crystal & symmetry & case & theory & remark & result & lab value \\
\hline
antiperovskite Sc3AlC & Pm-3m & - & PBE & - & ΔHf -0.6 eV per atom & - \\
cadmium thiogallate (CdGa2S4) & - & - & AM05 & - & calculated Eg 2.3 eV & band gap 3.44 eV \\
ScIn4GaN6 & P3m1, no. 156 & (0001) biaxial strain, ε = +0.5% & LDA & - & strain component in the direction normal to (0001) -0.475 % & - \\
ordered PbSe0.5Te0.5 & - & two-dimensional crystal & rev-vdW-DF2 & - & conduction band minimum below the vacuum level 3.7 eV & - \\
TaWC & C2/m, no. 12 & (001) biaxial strain, ε = -1.2% & PBE & - & longest center-to-vertex distance in the W coordination polyhedron 2.146 Å; strain component in the direction normal to (001) 0.760 % & - \\
AuBi8Sb & C222 & - & PBEsol & - & volume per atom 31 Å^3/atom & - \\
InAlO3 & Cm, no. 8 & - & r²SCAN & doubtful: it includes the strain energy of another functional's geometry & ΔHf -2.4 eV per atom & - \\
AlB5N4P2 & Cm, no. 8 & - & HSE06@PBE & - & calculated minimum direct band gap 2.227 eV & - \\
ordered Sn0.5Si0.5O2 & P2, no. 3 & under uniaxial strain of +2% in the [010] direction & rigid-ion Morse (force field) & - & volume per atom 15 Å^3/atom & - \\
ordered Ge0.25Si0.75O2 & Cmmm, no. 65 & (001) biaxial strain, ε = -1.5% & PBEsol & - & CBM effective mass 0.44 mₑ & - \\
SnSi3O8 & C2 & at 6 GPa & LDA & - & calculated Eg 3.2 eV & - \\
CsRbMnCl4 & I4mm, no. 107 & (001)-layered antiferromagnetic order & r²SCAN & doubtful: it includes the strain energy of another functional's geometry & energy referenced to the solution from a ferromagnetic initial guess -1.60 meV per Mn atom & - \\
PdNi3Si4 & Pm, no. 6 & - & r²SCAN & - & minimum first-shell coordination distance d_min of Ni 2.235 Å; longest center-to-vertex distance in the Ni coordination polyhedron 2.772 Å & - \\
YAl2BN4 & Pm, no. 6 & - & PBEsol & doubtful & hole effective mass (harmonic mean over directions) 1.092 mₑ & - \\
Ga7Te10 & R32, no. 155 & pressure: 4 GPa & LDA & - & hole effective mass (harmonic mean over directions) 1.248 mₑ & - \\
LiAg3Rh2O6 & C2/m & - & PBE & doubtful: the smearing may have much effect on the result & net magnetization 0.2 μ_B/atom & - \\